DFT results

Within HLE16, Rb3YCl6 (R-3) (on the lattice of Rb3YBr6) is found to have a calculated direct gap Eg,dir of 5.560 eV. MoRuRhPt (Pmmm) was studied in GGA-PBEsol, where its bulk modulus B equals 314 GPa. ordered Cd0.75Zn0.25O (Pm, no. 6) (+5.4% shear strain between [001] and [010]) was studied in SOGGA11-X, where its calculated direct gap Eg,dir equals 3.175 eV. Experimentally, unstrained Cd0.75Zn0.25O (alloy, Fm-3m) has an optical gap of 2.8 eV. Within PET-MAD-S 1.6 (machine-learned potential), NaRhS2 (R-3m) is found to have a frequency of the lowest Γ-point optical mode (negative values denote imaginary frequencies) of 140.6 cm-1. Within r²SCAN, HfLa2MgO6 (R-3, no. 148) is found to have an a-axis lattice constant of 5.718 Å, a lattice parameter c of 13.75 Å, a density ρ of 7.377 g/cm3 and a ⟨dNN⟩ of 2.125 Å. Within GGA-PBEsol, Ti3MoIr2 (Cmmm) is found to have a Debye temperature ΘD from the average sound velocity of 401.0 K. AgAuCa6In4 (I4/mmm, no. 139) was studied in LDA (remark: doubtful: it includes the strain energy of another functional's geometry), where its ΔEf equals -0.6 eV atom⁻¹. Within r²SCAN, KNbO2 (R3m, no. 160) is found to have a frequency of the lowest Γ-point optical mode (negative values denote imaginary frequencies) of 127.3 cm-1, a lattice thermal conductivity (κxx + κyy + κzz)/3 at room temperature of 27.52 W m⁻¹ K⁻¹, a lattice thermal conductivity perpendicular to the c axis at room temperature of 36.30 W m⁻¹ K⁻¹, a c-axis phonon thermal conductivity κph at room temperature of 9.955 W m⁻¹ K⁻¹ and a κl,avg (300 K, no isotope scattering) of 28.06 W m⁻¹ K⁻¹. AgHf (Pmma, no. 51) was studied in PET-OMAD-S (machine-learned potential), where its ΔEf equals 0.0 eV atom⁻¹. Within GGA-PBEsol, BaSr2S3 (Immm) is found to have a directionally averaged hole effective mass (harmonic mean) of 0.734 m_e, a G_VRH of 17.38 GPa, a polycrystalline Young's modulus (Hill) of 45.74 GPa, a Voigt-Reuss-Hill Poisson ratio ν_VRH of 0.316 and a speed of sound (longitudinal, polycrystalline) of 4.124 km/s. Within GGA-PBEsol, As3Be4Cs (P4/mmm, no. 123) is found to have a calculated band gap of 0.4 eV. Within GGA-PBEsol, GaHfW (Imma, no. 74) is found to have an average volume per atom of 17 Å³ per atom. BaBiLi (P6_3/mmc, no. 194) was studied in PET-MAD-S 1.6 (machine-learned potential), where its G_VRH equals 20.55 GPa, its polycrystalline Young's modulus (Hill) equals 48.45 GPa, its C11 equals 56.20 GPa, its C12 equals 8.13 GPa, its C13 equals 15.25 GPa and its C33 equals 38.20 GPa. Within HSEsol, alpha-gallia (+3% biaxial strain in the (10-10) plane) is found to have a calculated band gap of 3.9 eV. When unstrained Ga2O3 (α, corundum, R-3c) is measured, the band gap is 5.1 eV. Nb2Ta (C2/m, no. 12) (+0.5% uniaxial strain along [100]) was studied in r²SCAN, where its longest Ta–neighbour distance in the first coordination sphere equals 2.879 Å. CuHg2InSe4 (I-4, no. 82) (+1% biaxial strain in the (001) plane, other dimensions held) was studied in SevenNet-0 (machine-learned potential), where its strain energy equals 1.676 meV/atom and its average in-plane stress (σxx + σyy)/2 (tensile > 0) equals 0.932 GPa.